{"compound": "Pd6FeMn", "space_group": "P4/mmm", "system": "biaxially strained by +1.5% in the (001) plane", "method": "rSCAN", "density of states within about 0.2 eV of the Fermi level [states/eV per atom]": 0.655, "spin polarisation near the Fermi level [%]": -33.76, "largest spin moment on one atom [μB]": 4.072}
{"compound": "ScN", "space_group": "P63/mmc", "system": "+0.75% biaxial strain in the (0001) plane", "method": "GLLB-SC", "hole mass (harmonic mean over directions) [m_e]": 0.390}
{"compound": "ordered YAl0.5In0.5N2", "space_group": "R3m", "method": "MACE-MPA-0+D3(BJ) (machine-learned potential)", "lowest optical phonon at the zone centre (negative if imaginary) [cm⁻¹]": 83.60}
{"compound": "monoclinic ZrO2", "space_group": "P2_1/c", "system": "biaxially strained by +2% in the (001) plane", "method": "PBE", "mean electron effective mass [electron masses]": 1.49}
{"compound": "Zn3FeCsF9", "space_group": "P-6c2", "method": "PBE+U", "formation energy [eV per atom]": -2.64}
{"compound": "rock-salt CaSe", "space_group": "Fm-3m", "system": "uniaxial strain ε = +2.4% along [111]", "experiment": "unstrained CaSe (NaCl structure, Fm-3m): band gap 3.85 eV (2 K, indirect, X-Gamma)", "method": "LDA", "calculated band gap [eV]": 1.67}
{"compound": "HfTaC2", "space_group": "P4/mmm", "experiment": "HfTaC2 (alloy, Fm-3m): Young's modulus 559.3 GPa", "method": "PBEsol", "density of states within about 0.2 eV of the Fermi level [states/eV per atom]": 0.267, "mean Fermi velocity [10⁵ m/s]": 8.006, "shear modulus (Hill average) [GPa]": 216.0, "Young's modulus (Hill average) [GPa]": 522.8, "elastic constant C11 [GPa]": 570.6, "elastic constant C12 [GPa]": 202.9}
{"compound": "GaYInScN4", "space_group": "P2/m", "system": "uniaxial strain ε = -1.6% along [100]", "method": "PBEsol", "longest distance from In to its first shell of neighbours [Å]": 2.429, "mean transverse strain [%]": 0.354}